* Bi3SbSe2Te4 in Cm, Sn replacing Bi (Sn_{Bi}) (site 3 of 3), 1 in every 9 substituted: PBE+D3(BJ) a-axis lattice constant 7.388 angstrom, cell length b 4.261 angstrom, lattice constant c 19.84 angstrom, average of the 6 shortest interatomic distances from the doping site 3.087 angstrom, change in average atomic volume -0.743 %
* Hf2AuAl3 in R-3m, Zr substituting for Hf, 25% Zr: DFT (LDA) a-axis lattice constant 5.248 angstrom, lattice constant c 12.62 angstrom, average of the 16 shortest interatomic distances from the doping site 3.095 angstrom, change in average atomic volume 0.491 %
* ordered Cd0.5Mg0.5Te in P3m1: DFT-PBEsol a-axis lattice constant 4.573 angstrom, lattice constant c 7.460 angstrom, mass per unit volume 4.816 g/cm³, mean nearest-neighbour distance 2.795 angstrom, mean interatomic distance between magnesium and its 4 nearest neighbouring atoms 2.789 angstrom
* Cd2AuAg in Fm-3m: DFT (LDA) a-axis lattice constant 6.539 angstrom [measured: a = 6.646 Å (Heusler, 24.82 Ag, 25.11 Au, 50.07 at.% Cd)]
* MgBe4SSe4 in Imm2: DFT-r2SCAN a-axis lattice constant 3.684 angstrom, cell length b 3.702 angstrom, lattice constant c 26.70 angstrom
* ordered GeS0.125Se0.875 in Pm, Br replacing Se (Br_{Se}) (site 5 of 5), doped with 7.14% bromine: rev-vdW-DF2 a-axis lattice constant 4.341 angstrom, cell length b 7.698 angstrom, lattice constant c 11.01 angstrom, average of the 3 shortest interatomic distances from the doping site 2.917 angstrom, change in average atomic volume -1.236 %
* Sc5InN6 in P-3m1, Si replacing N (Si_{N}) (site 3 of 3), 1 in every 18 substituted: DFT-PBEsol a-axis lattice constant 3.227 angstrom, lattice constant c 15.73 angstrom, average of the 6 shortest interatomic distances from the doping site 2.482 angstrom, change in average atomic volume 3.530 %
* ThCr2Si2-type BaRh2As2 in I4/mmm, Pb replacing As (Pb_{As}), 1 in every 10 substituted: DFT-r2SCAN a-axis lattice constant 4.084 angstrom, lattice constant c 13.11 angstrom, average of the 4 shortest interatomic distances from the doping site 2.697 angstrom, change in average atomic volume 2.176 %
* CaBe2Ge2 in P4/nmm: DFT-PBE a-axis lattice constant 4.033 angstrom, lattice constant c 9.909 angstrom, mass per unit volume 4.191 g/cm³, mean nearest-neighbour distance 2.500 angstrom, separation of the closest pair of atoms 2.306 angstrom [measured: a = 4.02, c = 9.92 Å (diffraction), density = 4.21 g/cm³ (CaBe2Ge2 type, X-ray diffraction)]
* ZnSnO3 (zinc metastannate) in C2/m, Ga replacing Sn (Ga_{Sn}), doped with 25% gallium: DFT-PBE a-axis lattice constant 11.40 angstrom, cell length b 3.227 angstrom, average of the 6 shortest interatomic distances from the doping site 2.046 angstrom, change in average atomic volume -2.377 %
* H2ZnSiO4 in Pm, Al replacing Si (Al_{Si}), 1 in every 4 substituted: DFT-PBEsol a-axis lattice constant 4.319 angstrom, cell length b 2.825 angstrom, lattice constant c 4.877 angstrom, average of the 6 shortest interatomic distances from the doping site 1.927 angstrom, change in average atomic volume 0.630 %
* CoSi2 (cobalt disilicide) in P4/mmm: DFT-PBEsol a-axis lattice constant 2.695 angstrom, lattice constant c 5.079 angstrom, mass per unit volume 5.183 g/cm³, mean nearest-neighbour distance 2.334 angstrom, separation of the closest pair of atoms 2.325 angstrom [measured: CoSi2 (cubic, Fm-3m): density = 4.9 g/cm³ (298 K)]
* Mn3Fe3Ge2 in Amm2: DFT-PBE a-axis lattice constant 4.168 angstrom, cell length b 5.156 angstrom, lattice constant c 8.908 angstrom
* alpha-cesium lead iodide: DFT-PBEsol a-axis lattice constant 6.262 angstrom, mass per unit volume 4.875 g/cm³, mean nearest-neighbour distance 3.390 angstrom, mean interatomic distance between lead and its 6 nearest neighbouring atoms 3.131 angstrom [measured: a = 6.289 Å (cubic perovskite)]
* ordered Sc0.75In0.25N in P4/mmm: DFT-r2SCAN a-axis lattice constant 3.206 angstrom, lattice constant c 9.118 angstrom
* Sr6GaN5 in P63/mcm: DFT-r2SCAN a-axis lattice constant 6.671 angstrom, lattice constant c 12.99 angstrom [measured: a = 6.667, c = 13 Å (173 K, diffraction)]